With DFT (PBE), we obtain for CdZn5S3Se3 in Cm (-1.5% biaxial strain in the (001) plane, other dimensions held) a hole mass (harmonic mean over directions) of 0.347 m_e.
With LAK, we obtain for fcc iridium in Fm-3m (under biaxial strain of +1.5% in the (111) plane, other dimensions fixed) a density of states within about 0.2 eV of the Fermi level of 0.947 states/eV per atom, a mean Fermi velocity of 7.684 10⁵ m/s, an energy relative to the unstrained cell of 15.35 meV/atom and a mean in-plane stress, positive in tension of 10.90 GPa.
With PBE0, we obtain for In3PAs2 in P3m1 a calculated smallest direct gap of 1.075 eV. Experiment gives In3PAs2 (alloy, F-43m) a band gap of 0.7 eV (0 K, transmission edge and photoluminescence).
Calculations on Sr2SnZrO6 in Amm2 (at 8 GPa) with HSE06@PBE yield a calculated smallest direct gap of 4.949 eV.
Calculations on CuInSiO4 in I2_12_12_1 with DFT (PBEsol) yield a formation energy of -1.73 eV per atom.
With DFT (PBEsol), we obtain for Ga2AlP3 in Cm a volume of 20.2 Å³ per atom.
With DFT (r2SCAN), we obtain for HgZnS2 in P63mc (+2.4% uniaxial strain along [11-20]) a volume of 22.8 Å³ per atom.
With WC, we obtain for ZrMoNi6 in Pmm2 a density of states within about 0.2 eV of the Fermi level of 0.813 states/eV per atom.
Calculations on LaCr2B6 in Immm with DFT (PBEsol) yield a density of states within about 0.2 eV of the Fermi level of 0.435 states/eV per atom.
Calculations on VPtS4 in C2/m with optB88-vdW (remark: doubtful: it includes the strain energy of another functional's geometry) yield a formation energy of -0.67 eV per atom.
Calculations on β-zinc pyrovanadate (at 3 GPa) with DFT (LDA) yield a mean electron effective mass of 1.26 electron masses.
Calculations on ordered Mg0.125Zn0.875O in Pm with DFT (LDA) yield a mean electron effective mass of 0.18 electron masses.
With DFT (PBE), we obtain for B1 rubidium fluoride (remark: without LO-TO splitting) a highest zone-center phonon frequency of 136 cm⁻¹. As measured, it has a highest zone-centre phonon of 156 cm⁻¹ (far-infrared reflection).
Calculations on ordered Ge0.5Sn0.5TiC in P3m1 with PET-MAD-S 1.6 (machine-learned potential) yield a shear modulus (Hill average) of 39.46 GPa, a Young's modulus (Hill average) of 106.5 GPa, an elastic constant C11 of 163.3 GPa, an elastic constant C12 of 88.67 GPa, an elastic constant C13 of 88.77 GPa and an elastic constant C33 of 212.0 GPa.
With DFT (LDA), we obtain for europium monoxide (EuO) in Fm-3m (-0.5% uniaxial strain parallel to [111]) a net magnetic moment of 3.45 μB per atom. In experiments on unstrained EuO (Fm-3m), the saturation moment per atom is 3.4 μB (ground state).
With DFT (r2SCAN), we obtain for Ti2V2Si3Pd in Pm a shortest distance from Pd to its first shell of neighbours of 2.354 Å and a longest distance from Pd to its first shell of neighbours of 2.991 Å.
With DFT (r2SCAN), we obtain for ordered Hf0.25Zr0.25Ti0.5N in Pmmm (under biaxial strain of +1.6% in the (010) plane, other dimensions fixed) a density of states within about 0.2 eV of the Fermi level of 0.422 states/eV per atom, an energy relative to the unstrained cell of 11.19 meV/atom and a mean in-plane stress, positive in tension of 9.865 GPa.
Calculations on Ti3Cr2N5 in C2/m (-0.8% (010) biaxial strain) with DFT (PBEsol) yield a longest distance from Ti to its first shell of neighbours of 2.112 Å and a strain normal to the (010) plane of 0.340 %.
Calculations on WMo2N3 in C2/m with DFT (PBE) yield a density of states within about 0.4 eV of the Fermi level of 0.470 states/eV per atom.
Calculations on ordered Sn1.5Si1.5P4 in P-6 with PET-OMat-S (machine-learned potential) yield a formation energy of 0.17 eV per atom.
With DFT (PBE), we obtain for titanium orthosilicate (TiSiO4) in P2 a volume of 16.7 Å³ per atom.
Calculations on ordered Nb0.5Ta0.5MoS4 in P-6m2 with PBE+D3(BJ) (remark: doubtful) yield a density of states within about 0.4 eV of the Fermi level of 0.344 states/eV per atom.
Calculations on SnZn2Se3 in Immm with DFT (PBEsol) yield a volume of 20.8 Å³ per atom.
With DFT (r2SCAN), we obtain for chromium(III) telluride (Cr2Te3) in R-3 a density of states within about 0.2 eV of the Fermi level of 0.234 states/eV per atom, a spin polarisation near the Fermi level of 74.72 % and a largest spin moment on one atom of 3.442 μB. Experimentally, Cr2Te3 (trigonal, Cr-deficient NiAs-type, P-31c) has an ordered moment of 2.6 μB (for Cr, neutron diffraction).